Measurements on Ba2CrNbO6 (Fm-3m) find a = 8.055 Å (powder, Rietveld refinement). DFT (r2SCAN) gives Ba2CrNbO6 (Fm-3m) (remark: not the ground state) an a-axis length of 8.054 Å. DFT (r2SCAN) predicts that the (11-20) surface of Co3Ni (R-3m) (3.7 Å film) has a near-Fermi-level density of states (DOS, window half-width ≈ 0.2 eV) of 0.887 states/eV per atom, a spin polarisation near the Fermi level of -71.18 % and a highest spin moment of any atom of 2.127 Bohr magnetons. SCAN+rVV10 gives Pd substituting for Ni (next to 8 Al, 4 Ir, 1 Ni and 1 Pt) in IrPtNi2Al4 (Cm) (1 in 8) (remark: doubtful: it includes the strain energy of another functional's geometry) an energy of substitution of -0.34 eV. hybrid DFT (HSE06) predicts that a (100) slab of Pt2Cu5Ge (Pbam) (thickness t = 5.2 Å) has a vacuum work function of 4.55 eV.